Simulation summary

MgInBr2Cl (P4/mmm); HISS; calculated band gap Eg: 3.74 eV
MnIr7 (Fm-3m); HSE06 (remark: not the ground state); average DOS within approximately ±0.2 eV of the Fermi level: 0.640 states/eV per atom; spin polarization near the Fermi level: 8.76 %; largest local spin magnetic moment μ_spin: 4.297 μ_B
Ga4AlSb3As2 (Imm2); vdW-DF3-opt2 (remark: doubtful: it includes the strain energy of another functional's geometry); formation energy from the elements: -0.20 eV per atom
ordered Sn0.75Ge0.25O2 (P-4m2), at 2.5 GPa; r2SCAN (remark: without LO-TO splitting); highest Γ-point phonon frequency: 809 1/cm
YScN2 (C2/m); SevenNet-0 (machine-learned potential); wavenumber of the lowest-lying optical phonon at the Brillouin zone centre (negative if imaginary): 127.8 1/cm
CsPbI3 (caesium lead triiodide) (I4/mcm); r2SCAN; mean atomic volume: 49.4 Å3/atom [experiment: CsPbI3 (Pnma): volume = 44.39 Å³/atom (293 K, diffraction)]
Nb4VCrMn6 (I4/mmm); HSE06; mean atomic volume: 13.1 Å3/atom
SrPdPt2O6 (Cmmm); HSE06; calculated band gap Eg: 1.63 eV
GaB3N2As2 (Imm2); r²SCAN+D3(BJ); volumetric mass density: 3.748 g/cc; nearest-neighbor distance averaged over all atoms: 1.762 Å; lattice parameter a: 3.080 Å; b: 16.16 Å; c: 4.985 Å; average nearest-neighbor distance at the 3-coordinate As site: 1.944 Å
Ti3Mo3IrCu (R3); r2SCAN; average DOS within approximately ±0.2 eV of the Fermi level: 0.728 states/eV per atom
AlB3N4 (P-4m2), +1.2% biaxial strain in the (001) plane; r2SCAN; out-of-plane strain normal to (001): -0.620 %
ZnTl2Se4 (P-42m); PET-OMAD-S (machine-learned potential); single-crystal elastic constant C44: 26.07 GPa; Poisson's ratio (Voigt–Reuss–Hill average): 0.283; longitudinal sound speed in the polycrystalline material: 2.856 km/s; transverse wave speed cT in a polycrystalline solid: 1.570 km/s; ΘD (elastic): 172.5 K
BaRh (P6_3/mmc); HSE03; average DOS within approximately ±0.2 eV of the Fermi level: 0.463 states/eV per atom; average band velocity magnitude at EF: 6.652 10⁵ m/s
CuSn4 (Ccce); PBEsol; B0: 61 GPa
Ga3AlAs3Bi (R3m); r2SCAN (remark: without LO-TO splitting); highest Γ-point phonon frequency: 332 1/cm
ZnTe (zinc telluride) (P6_3mc), at 2 GPa; PBEsol; calculated band gap Eg: 1.42 eV [experiment: ZnTe (cubic, F-43m) at ambient pressure: band gap = 2.25 eV (300 K)]
γ''-NbNi3 (I4/mmm), +1% uniaxial strain along [110]; HISS (remark: without LO-TO splitting); highest Γ-point phonon frequency: 267 1/cm
BeMg4S4Te (R3m); PBEsol (remark: without LO-TO splitting); highest Γ-point phonon frequency: 594 1/cm
Li2GaBS4 (I-4); HISS; calculated minimum vertical band gap: 4.419 eV
MoPd3 (R-3m), +4.5% shear strain between [1-100] and [11-20]; PBEsol; average DOS within approximately ±0.2 eV of the Fermi level: 0.985 states/eV per atom; average band velocity magnitude at EF: 4.048 10⁵ m/s; energy relative to the unstrained structure: 4.430 meV atom⁻¹; shear component of the stress tensor: 2.172 GPa
ordered Zn0.5Cd0.5At2 (P222_1); DD-RSH-CAM; calculated band gap Eg: 3.20 eV
PdCuGa4 (P4/mmm); PBEsol (remark: without LO-TO splitting); highest Γ-point phonon frequency: 219 1/cm
CoNiGe2Si2 (R-3m); PET-OMat-S (machine-learned potential); single-crystal elastic constant C44: 40.09 GPa; Poisson's ratio (Voigt–Reuss–Hill average): 0.370; longitudinal sound speed in the polycrystalline material: 5.558 km/s; transverse wave speed cT in a polycrystalline solid: 2.526 km/s; ΘD (elastic): 350.8 K
Mn3Co (Pm-3m); PET-OMAD-S (machine-learned potential); longitudinal sound speed in the polycrystalline material: 7.230 km/s; transverse wave speed cT in a polycrystalline solid: 4.011 km/s; ΘD (elastic): 614.2 K
Pb2MgS3 (P-3m1); PBEsol (remark: without LO-TO splitting); highest Γ-point phonon frequency: 279 1/cm
Al2B3N5 (I-4m2), +1% biaxial strain in the (100) plane; r2SCAN; energy relative to the unstrained structure: 3.315 meV atom⁻¹; average in-plane normal stress (+ tensile, − compressive): 7.411 GPa
antiperovskite Sr3SnO; SevenNet-l3i5 (machine-learned potential); formation energy from the elements: -1.52 eV per atom
Y6N3S2O (C2/m); r²SCAN+rVV10; average DOS within approximately ±0.4 eV of the Fermi level: 0.262 states/eV per atom
Sc4Zr2In2ON (I4/mmm); PET-OMat-S (machine-learned potential); mean atomic volume: 18.0 Å3/atom
Pt4NbW3 (I4/mmm); PBEsol (remark: without LO-TO splitting); highest Γ-point phonon frequency: 213 1/cm
Zr6Al2GaC3 (C2/m), -2% biaxial strain in the (001) plane; PET-OMAD-S (machine-learned potential); energy relative to the unstrained structure: 11.21 meV atom⁻¹; average in-plane normal stress (+ tensile, − compressive): -5.492 GPa
Mg2Pb2SnS5 (R3m), -2.4% uniaxial strain along [0001]; r2SCAN; lattice parameter a: 3.998 Å; c: 48.65 Å; volumetric mass density: 5.490 g/cc; nearest-neighbor distance averaged over all atoms: 2.766 Å; shortest Sn–X distance (X in the first shell): 2.858 Å; longest Sn bond length in the first coordination shell: 2.894 Å